| crystal | space group | functional | result | experiment |
|---|---|---|---|---|
| AgOsF6 | R-3 | r2SCAN | hole effective mass m_h* in the (001) plane 4.9 m₀; m_h* (∥ c) 3.5 m₀ | - |
| Fe4Pd15Bi | P4/mmm | r2SCAN | ⟨q_Bader⟩(Fe) 0.85 e; ⟨q_Bader⟩(Pd) -0.27 e; ⟨q_Bader⟩(Bi) 0.68 e | - |
| NaCl-type neptunium antimonide | - | r²SCAN+rVV10 | volume per atom 31.4 A^3/atom | volume 30.58 Å³/atom (diffraction) |
| RhIrTaO6 | P42nm | r2SCAN | magnetization M 0.11 Bohr magnetons per atom | - |
| LaPt3Si2 | C2/m | r2SCAN | abs. cross section per particle volume (small sphere in water, 400–700 nm) 20 μm²/μm³; abs. cross section per particle volume (small sphere in water, 700–1350 nm) 4.9 μm²/μm³ | - |
| TiNbVZn | P4mm | r2SCAN | (ρλ)_max (worst transport axis) 18.6 ×10⁻¹⁶ Ω m² | - |
| Mn6FeCo5 | Immm | r2SCAN | DOS at E_F 0.56 per eV per atom | - |
| PbMnCl6 | R-3m | r²SCAN+U+rVV10 shifted to the HSE06 gap | long-wavelength refractive index 2.32; high-frequency relative permittivity 5.40; n at 589 nm 2.89; birefringence in the long-wavelength limit 0.256; birefringence at a wavelength of 589 nm 0.318; optical absorption edge at 1 μm⁻¹ (direct transitions only) 2.10 eV | - |
| Au6Sn12Ge | R-3 | r2SCAN | N_5d(E_F) of Au in states/(eV·Au atom) 0.078; N_5s(E_F) of Sn in states/(eV·Sn atom) 0.075; N_5p(E_F) of Sn in states/(eV·Sn atom) 0.34; N_4s(E_F) of Ge in states/(eV·Ge atom) 0.043; N_4p(E_F) of Ge in states/(eV·Ge atom) 0.22 | - |
| Y3Au3Al8 | C2/m | r2SCAN | bulk elastic modulus 99 GPa | - |
| BaSr3Bi4O12 | P1 | r2SCAN | E(VB) − E(VB−1) 0.02 eV | - |
| Sr2CeThP4 | P2/m | r²SCAN+rVV10 shifted to the HSE06 gap | 589 nm refractive index along an indicatrix axis inclined at 3° to a 3.03; refractive index along the b axis at 589 nm 3.16; principal refractive index at 589 nm (axis nearly normal to the ab plane) 3.10 | - |